Computed values

Crystal; Space group; Case; Theory; Remark; Result; lab value
LiAgCuTe2; C2/m; -; GGA-PBEsol; -; density of states within about 0.2 eV of the Fermi level 0.353 states/eV per atom; -
w-BN; P6_3mc; -; non-SCC DFTB+LJ (tight binding); doubtful: it includes the strain energy of another functional's geometry; energy relative to the P63/mmc structure 390.1 meV/atom; -
In3GaPAs3; Pmm2; -; MACE-MPA-0 (machine-learned potential); -; formation energy -0.26 eV/atom; -
WMoS3Se; -; sheet, +0.8% uniaxial strain in its plane, at right angles to a shortest lattice vector; PBE0@PBE; doubtful; ionization energy 6.45 eV; -
PdPtGeSi; Pm; -; BLYP; -; density of states at the Fermi level 0.269 states/eV per atom; -
VH2; Fm-3m; on the lattice of TiH2; MACE-MPA-0 (machine-learned potential); -; lowest optical phonon at the zone centre (negative if imaginary) 921.9 cm⁻¹; -
HfSeTe; -; nanosheet, strained +1.2% along both in-plane axes; PET-OMAD-S (machine-learned potential); -; lowest optical phonon at the zone centre (negative if imaginary) 86.90 cm⁻¹; -
ordered InTe0.75S0.25; Cmmm; +1.6% (001) biaxial strain; GGA-PBE; doubtful: the gap is so narrow that the bands may be inverted; mean electron effective mass 0.29 m_e; -
VPtS4; P2/m; -; r²SCAN+rVV10; -; "density of states at the Fermi level 0.415 states/eV per atom; spin polarisation near the Fermi level 65.75 %; largest spin moment on one atom 1.336 μB"; -
NiZnSn2; P-3m1; -; r2SCAN meta-GGA; -; volume 19.0 Å³/atom; -
MgTiO3; C2/c; -; SevenNet-0 (machine-learned potential); -; lowest optical phonon at the zone centre (negative if imaginary) 118.9 cm⁻¹; -
Hf3Ru3BiAs2; P3; +3% (0001) biaxial strain; MACE-MPA-0 (machine-learned potential); -; "energy relative to the unstrained cell 17.27 meV/atom; mean in-plane stress, positive in tension 4.729 GPa"; -
InGa5Al2N8; I-4m2; -; GGA-PBEsol; -; "lattice constant a 6.406 Å; lattice constant c 9.061 Å; density 5.623 g/cm³; mean distance to the nearest neighbour 1.926 Å; shortest distance from N to its first shell of neighbours 1.882 Å; longest distance from N to its first shell of neighbours 2.089 Å"; -
L11 CoPt; R-3m; -; GGA-PBE; -; net magnetic moment 1.08 μB/atom; CoPt (P4/mmm): net moment 1.2 μB/atom
AuZnP3; C2/m; -; SevenNet-0 (machine-learned potential); -; volume 18.9 Å³/atom; -
LuNbS4; I-4m2; -; GGA-PBEsol; -; "density 4.771 g/cm³; mean distance to the nearest neighbour 2.449 Å; lattice constant a 4.990 Å; lattice constant c 11.08 Å; mean distance from the Lu site to its 6 nearest neighbours 2.571 Å"; -